First-principles data

When monoclinic Lu$_2$SiO$_5$ [No. 14] is calculated with r²SCAN, the compression modulus is 124 GPa. Measurements on Lu2SiO5 (C2/c) find a bulk modulus of 113 GPa (polycrystal, 295 K, impulse excitation).
When monoclinic CuGa$_2$F$_7$ [No. 15] is calculated with r²SCAN+D4, the compression modulus is 33 GPa.
We ran r²SCAN+U on trigonal LaCrTeO$_6$ [No. 163] and found that its compression modulus is 147 GPa.
We ran r²SCAN on rhombohedral Co$_4$Ge$_3$Sb$_6$Se$_3$ [No. 148] and found that its compression modulus is 88 GPa.
We ran r²SCAN on cubic Dy$_4$MgRu [No. 216] and found that its compression modulus is 57 GPa.
When monoclinic Ca$_2$ZnAs$_2$ [No. 6] is calculated with r²SCAN, the compression modulus is 53 GPa.
We ran r²SCAN on monoclinic Li$_2$ZnNi$_2$TiO$_6$ [No. 12] and found that its compression modulus is 163 GPa.
We ran r²SCAN on half-Heusler ZrCoAs and found that its compression modulus is 163 GPa.
We ran r²SCAN on cubic LiIn$_3$Se$_4$ [No. 221] and found that its compression modulus is 61 GPa.
When orthorhombic BaTi$_2$Ge$_2$Te$_3$ [No. 63] is calculated with r²SCAN, the compression modulus is 37 GPa.
When hexagonal La$_2$AuGe$_3$ [No. 187] is calculated with r²SCAN, the compression modulus is 79 GPa.
We ran GGA-PBEsol on tetragonal Sc$_2$CdC [No. 129] and found that its compression modulus is 96 GPa.